Simulation summary

| Formula | Symmetry | Case | Functional | Remark | Result | experiment |
|---|---|---|---|---|---|---|
| Mo<sub>3</sub>VS<sub>8</sub> | #187 | - | rev-vdW-DF2 | - | length of lattice vector a 3.166 angstrom; c-axis lattice parameter 24.39 angstrom; theoretical density 4.667 g/cm³; average nearest-neighbor distance 2.394 angstrom; shortest S–X distance (X in the first shell) 2.352 angstrom; longest S bond length in the first coordination shell 2.409 angstrom | - |
| Fe<sub>3</sub>GeO<sub>4</sub> | #121 | - | HSE06 hybrid DFT | not the ground state | computed energy gap 0.00 eV | - |
| NaSeO<sub>4</sub> | #2 | - | HSE06 hybrid DFT | - | computed energy gap 5.16 eV | - |
| SnPt2S4Se2 | P3m1 | +0.75% biaxial strain in the (0001) plane | r²SCAN+D3(BJ) | - | average volume per atom 21.0 Å³ per atom | - |
| Ti<sub>4</sub>SnC<sub>2</sub>Se | #187 | at 20 GPa | PET-OMAD-S (machine-learned potential) | - | average volume per atom 12.4 Å³ per atom | - |
| KU<sub>2</sub>Te<sub>6</sub> | #71 | +0.75% uniaxial strain along [001] | HSE06 hybrid DFT | - | computed energy gap 0.00 eV | - |
| Mg<sub>2</sub>V<sub>2</sub>O<sub>7</sub> | #2 | +1.5% biaxial strain in the (001) plane | r²SCAN+D3(BJ) | - | computed min. direct gap 3.306 eV | - |
| LaAgSbF | P4/nmm | on the lattice of LaAgAsF | HSE06 hybrid DFT | - | density of states within about 0.2 eV of the Fermi energy 0.020 states/eV per atom | - |
| SiTe | #5 | -0.5% uniaxial strain along [100] | vdW-DF3-opt2 | - | average volume per atom 30.5 Å³ per atom | - |
| InBPSb | #156 | - | GGA-PBEsol | - | heat of formation 0.15 eV per atom | - |
| SnSbSe | #52 | - | rev-vdW-DF2 | doubtful | harmonic average of the effective mass of holes over crystal directions 0.368 m0 | - |
| Ti<sub>3</sub>Te<sub>4</sub> | #166 | - | OFR2 | doubtful: it includes the strain energy of another functional's geometry | heat of formation -0.50 eV per atom | - |
| Rb<sub>3</sub>ErV<sub>2</sub>O<sub>8</sub> | #164 | - | TM | not the ground state | net magnetic moment μ 0.21 μB/atom | - |
| Nb3W4Mo | P4/mmm | -3% uniaxial strain along [110] | SCAN+rVV10 | - | R at 589 nm 58.53 %; extinction coefficient k at 589 nm 3.653; refractive index at 193 nm 1.263; extinction coefficient k at 193 nm 3.501 | - |
| rhombohedral Ba<sub>2</sub>BiTaO<sub>6</sub> | - | - | revM11 | - | computed energy gap 8.74 eV | Ba2BiTaO6 (R-3): band gap = 3.2 eV (film, 40 nm, optical absorption) |
| In<sub>3</sub>IrO<sub>6</sub> | #148 | - | r2SCAN meta-GGA | - | heat of formation -1.55 eV per atom | - |
| Sc<sub>3</sub>Ni<sub>2</sub>Hg | #123 | - | DFT-LDA | - | heat of formation -0.54 eV per atom | - |
| Cu2HgSnS3Te | Cm | +5.4% shear strain between [001] and [010] | HSE06 hybrid DFT | doubtful | computed energy gap 0.50 eV | - |
| CdH<sub>12</sub>TeO<sub>9</sub> | #146 | at 3 GPa | WC | - | computed min. direct gap 4.629 eV | - |
| Mn2Ni3AlS8 | R-3m | - | HSE06 hybrid DFT | - | net magnetic moment μ 0.49 μB/atom | - |
| Tl<sub>2</sub>RhF<sub>6</sub> | #225 | - | PET-OMat-S (machine-learned potential) | - | average volume per atom 18.5 Å³ per atom | - |
| CrNi<sub>2</sub>Sn | #221 | - | GGA-PBEsol | not the ground state | computed energy gap 0.00 eV | - |
| Li2MgPbS4 | I-4 | - | PET-MAD-S 1.6 (machine-learned potential) | - | elastic stiffness c44 26.47 GPa; Poisson's ratio (Hill) 0.298; speed of sound (longitudinal, polycrystalline) 4.205 km s⁻¹; transverse elastic wave velocity in the polycrystal 2.257 km s⁻¹; Θ<sub>D</sub> (elastic) 263.8 K | - |
| AgCuAl<sub>2</sub>S<sub>4</sub> | #121 | at 15 GPa | r2SCAN meta-GGA | - | harmonic average of the effective mass of holes over crystal directions 0.630 m0 | - |